The neutral O vacancy (V_O) (site 2 of 3) in KH₃Cu₂P₂O₈F₂ [C2/m] (36 atoms/cell) was studied in r2SCAN, where its total spin magnetic moment of the cell equals 4 μ_B and its maximum spin magnetic moment on a single atom equals 0.731 μ_B.

a LaSc₂Al₂(1 0 0) slab [P4/mbm] (17.0 Å thick) was studied in HISS+SOC, where its D(E) averaged from about 0.2 eV below to about 0.2 eV above EF equals 0.576 states/eV per atom.

an Au₄InSnSb₂(1 0 0) slab [I4/mmm] (11.3 Å thick) was studied in HSE06 (remark: doubtful), where its D(E) averaged from about 0.2 eV below to about 0.2 eV above EF equals 0.364 states/eV per atom.

FeCo₃Ni₂ [C2/m] was studied in PBEsol, where its aggregate compressional wave velocity VP equals 6.254 km/s, its transverse sound velocity vt of the polycrystalline aggregate equals 3.251 km/s and its Debye temperature from elastic constants equals 494.0 K.

Zr2N2Te [P63/mmc] was studied in PET-OMAD-S (machine-learned potential), where its single-crystal elastic constant C44 equals 74.43 GPa, its Poisson's ratio from the Hill-averaged bulk and shear moduli equals 0.288, its aggregate compressional wave velocity VP equals 5.740 km/s, its transverse sound velocity vt of the polycrystalline aggregate equals 3.133 km/s and its Debye temperature from elastic constants equals 410.0 K.

The neutral Hg vacancy (V_Hg) (next to 3 S and 1 Te) in ordered Cd₀.₅Hg₀.₅S₀.₂₅Te₀.₇₅ [P3m1] (32 atoms/cell) was studied in HSE06, where its calculated largest eigenvalue gap in the neighborhood of the Fermi level equals 1.023 eV and its calculated ε(lowest unoccupied) − ε(highest occupied) equals 0.000 eV.

A Hg atom occupying a Zn lattice site (Hg_Zn) (site 3 of 6) in Zn₆SeTe₅ [Cm] (1 out of 18) was studied in HSE06, where its calculated largest eigenvalue gap in the neighborhood of the Fermi level equals 1.776 eV and its calculated ε(lowest unoccupied) − ε(highest occupied) equals 1.776 eV.

LaPrLi2In10 [I4/mmm] was studied in PBEsol+U (remark: doubtful: the run may have ended in a false, metastable or unconverged electronic or spin state), where its total magnetic moment per atom equals 0.2 μB/atom.

a Cu₂Ge₃O₈(1 1 0) slab [C2/m] (9.7 Å thick) was studied in PBEsol+U (remark: not the ground state), where its maximum spin magnetic moment on a single atom equals 0.684 μ_B.

Within r2SCAN, Ti₂W₂CoPt₃Si₈ [C2/m] is found to have a volume per atom of 14 Å^3/atom.

Within r2SCAN, neutral interstitial As (Asᵢ) in ordered GaP₀.₅As₀.₅ [P1] (32 atoms/cell) is found to have a calculated largest eigenvalue gap in the neighborhood of the Fermi level of 0.615 eV and a calculated ε(lowest unoccupied) − ε(highest occupied) of 0.000 eV. As measured, undoped GaP0.5As0.5 (alloy, F-43m) has a band gap of 2.0 eV (300 K).

Within OFR2, a Ga-III(1 0 1) slab (9.5 Å thick) (remark: doubtful) is found to have a D(E) averaged from about 0.2 eV below to about 0.2 eV above EF of 0.282 states/eV per atom.